First-principles data

Calculations on potassium iodide in Fm-3m with PBEsol yield a volume of 43.1 Å³ per atom. When it is measured, the volume is 43.78 Å³/atom (diffraction).
With r2SCAN, we obtain for TiAl3-type TaGa3 (+1.2% (001) biaxial strain) a volume of 15.8 Å³ per atom. Experimentally, unstrained TaGa3 (I4/mmm) has a volume of 16.05 Å³/atom (diffraction).
Calculations on MgAlSi in P4/nmm with PET-OMAD-S (machine-learned potential) yield a volume of 17.8 Å³ per atom.
With LDA, we obtain for vanadium in Im-3m (at 8 GPa) a volume of 12.2 Å³ per atom. Measurements on V (Im-3m) at ambient pressure find a volume of 13.88 Å³/atom (diffraction).
Calculations on ordered Na0.75Li0.25Cl in Pm-3m with PBEsol yield a volume of 20.6 Å³ per atom.
Calculations on B3N2P in I-4m2 with PBE yield a volume of 7.7 Å³ per atom.
With MACE-MPA-0 (machine-learned potential), we obtain for TiWC in P3m1 a volume of 12.4 Å³ per atom.
Calculations on cubic K3Sb in Fm-3m with SevenNet-l3i5+D3(BJ) (machine-learned potential) yield a volume of 37.2 Å³ per atom. Experimentally, K3Sb (Fm-3m) has a volume of 38.29 Å³/atom (diffraction).
Calculations on B1 sodium iodide with PBEsol yield a volume of 32.8 Å³ per atom. Experiment gives it a volume of 33.90 Å³/atom (diffraction).
Calculations on zinc germanium nitride in R-3m with PET-MAD-S 1.6+D3(BJ) (machine-learned potential) yield a volume of 9.4 Å³ per atom. In the lab, ZnGeN2 (Pna21) shows a volume of 11.40 Å³/atom (diffraction).
Calculations on Cu3Pt in Fm-3m with r²SCAN+SOC yield a volume of 12.5 Å³ per atom.
With PET-OMat-S (machine-learned potential), we obtain for Cd2BeSeTe2 in I-4m2 a volume of 29.3 Å³ per atom.